Computed values

Formula, Space group, System, Functional, Theoretical smallest direct gap [eV], experiment
beta-Ge3N4, P63/m, -, PBE+D3, 2.002, -
hexagonal MoTe2, -, "freestanding sheet, number of layers: 1", HSE03, 1.355, bulk MoTe2 (P63/mmc): smallest direct gap = 1.06 eV (spectroscopic ellipsometry)
beta-Si3N4, -, -, r2SCAN+D3(BJ), 5.239, "Si3N4 (cubic spinel, Fd-3m): band gap = 4.8 eV (powder, soft X-ray absorption and emission spectroscopy)"
Li2HfF6, P-31m, "(11-20) facet, d_slab = 5.0 Å", HSE06@PBE, 9.206, -
ordered Hf0.5Ti0.5O2, C2/m, "(100) facet, d_slab = 10.1 Å", DFT-PBEsol, 2.587, -
TlBiSe2, R-3m, "(11-20) facet, d_slab = 8.6 Å", DFT-PBE, 1.389, -
CdHgZnTe3, Imm2, "(010) facet, d_slab = 9.2 Å", HSE06@PBE, 1.720, -
wurtzite ZnSe, P63mc, "(11-20) surface, 4.0 Å film", HSE06@PBE, 3.741, "bulk ZnSe (wurtzite, P63mc): band gap = 2.8 eV (300 K, direct)"